When the (100) surface of SiGe (space group Pmma) (4.0 Å film, hydrogen-capped) is calculated with DFT (PBE), the z_max − z_min of the non-H nuclei in the slab is 1.941 angstrom and the closest contact distance among atoms other than hydrogen is 2.350 angstrom. When the (100) surface of YSc2Al2N5 (space group C2/m) (13.8 Å film) is calculated with PET-MAD-S 1.6+D3(BJ) (machine-learned potential), the surface energy γ is 3.49 J/m2. When orthorhombic RhCo (space group Amm2, No. 38) is calculated with DFT (PBEsol), the enthalpy of formation is 0.08 eV per atom. When the O_{N} defect (site 3 of 5) in monoclinic Ga₆N₅P (space group Cm, No. 8) (1 in 10) is calculated with SevenNet-l3i5 (machine-learned potential), the ΔE_sub is -1.36 eV. We ran PET-OMat-S (machine-learned potential) on the (110) surface of Ge2N2O (space group Cmc21) (19.7 Å film) and found that its surface energy γ is 1.31 J/m2. We ran hybrid DFT (HSE06) on an ultrathin sheet of rhombohedral Sn₂GeSe₆ (space group R3̄, No. 148) (1 layer) and found that its electron affinity is 5.23 eV. We ran DFT (PBEsol) on a (101̄0)-oriented film of Sc₂Al (about 13 Å thick, with Li for the outermost Sc) and found that its avg. NN distance rNN is 2.837 angstrom, its thickness between the outermost atoms is 11.62 angstrom and its shortest interatomic distance between a substituted site and the remainder of the film is 2.900 angstrom. We ran DFT (PBEsol) on tetragonal TiZrCN (space group P4/mmm, No. 123) and found that its DOS near EF (about ±0.4 eV) is 0.322 states/eV per atom. When SrSi2-type barium silicide is calculated with PET-MAD-S 1.6 (machine-learned potential), the V/N is 25.3 Å^3/atom. In the lab, BaSi2 (P-3m1) shows a volume of 25.20 Å³/atom (diffraction). When a (110)-oriented film of ScInN₂ (about 9 Å thick ({100} on the underlying cubic axes), with Y for the outermost Sc) is calculated with DFT (PBEsol), the E_vac − EF is 3.37 eV. When an ultrathin sheet of monoclinic TaWTe₄ (space group Cm, No. 8) (2 layers) is calculated with DFT (LDA), the theoretical band-gap energy is 0.00 eV. When HfZrGe2Si2 (space group F222) is calculated with PW91, the DOS near EF (about ±0.4 eV) is 0.325 states/eV per atom.